Simulation summary

NiAgAl2 (space group R3m); PBEsol; density of states within about 0.2 eV of the Fermi energy 0.466 states/eV per atom; mean Fermi speed 5.379 10⁵ m/s
GeO7Sc2Si (space group Cm); MACE-MPA-0 (machine-learned potential) (remark: without LO-TO splitting); maximum zone-center phonon frequency (no LO-TO splitting) 1013 cm⁻¹
La2CoAlO6 (space group P4/mmm); PBE (remark: doubtful); density of states within about 0.2 eV of the Fermi energy 0.200 states/eV per atom; spin polarization near the Fermi level -30.79 %
CdTe2Zn (space group P3m1); PBEsol; volumetric mass density 5.846 g/cm³; mean nearest-neighbour (NN) spacing 2.673 Å; lattice parameter a 4.410 Å; unit-cell edge length c 7.301 Å; Zn-site bond length averaged over the 4 nearest neighbours 2.660 Å
AsRuS (space group P21/c), with the lattice vectors of FeAsS; HSE06; theoretical band gap Eg 1.75 eV; vs expt.: unstrained AsRuS (arsenopyrite type, P21/c): optical gap = 1.2 eV (298 K, approximate, diffuse reflectance)
CoRuSn4 (space group P4/mmm); r²SCAN+rVV10; density of states within about 0.2 eV of the Fermi energy 0.685 states/eV per atom
AgCsI6Pb2 (space group P4/mmm); PBEsol; theoretical smallest valence-to-conduction band gap at the same k-point 0.819 eV
L21 Co2FeSi, (001) plane strained biaxially by -1%; PW91; magnetic moment per atom 1.28 Bohr magnetons per atom; vs expt.: unstrained Co2FeSi (L2_1 Heusler, Fm-3m): saturation moment per atom = 1.492 μB (5 K, SQUID magnetometry)